Computed values

| formula | space group | system | expt. | theory | remark | result |
|---|---|---|---|---|---|---|
| SrZn11 | I4_1/amd | - | volume 16.61 Å³/atom (298 K, diffraction) | r2SCAN meta-GGA | - | V/N 15.9 Å3/atom |
| La8Sc8SbAsSe20Br2 | P1 | - | - | r2SCAN meta-GGA | - | formation energy per atom -2.07 eV/atom |
| BaAu2O2 | I41/amd | - | - | r2SCAN with spin-orbit coupling | - | r²SCAN spin-splitting energy ΔE at the VBM 0.000 meV; linear spin-splitting coefficient at the valence band maximum (r2SCAN) 0.00 eV Å; Rashba character of the spin texture around the valence band maximum in r²SCAN 0.00 %; r²SCAN spin-splitting energy ΔE at the CBM 0.000 meV; linear spin-splitting coefficient at the conduction band minimum (r2SCAN) 0.00 eV Å |
| ReOsSi2P | Pbcn | (110) surface | - | r2SCAN meta-GGA | may be polar | surface formation energy 2.13 J/m2 |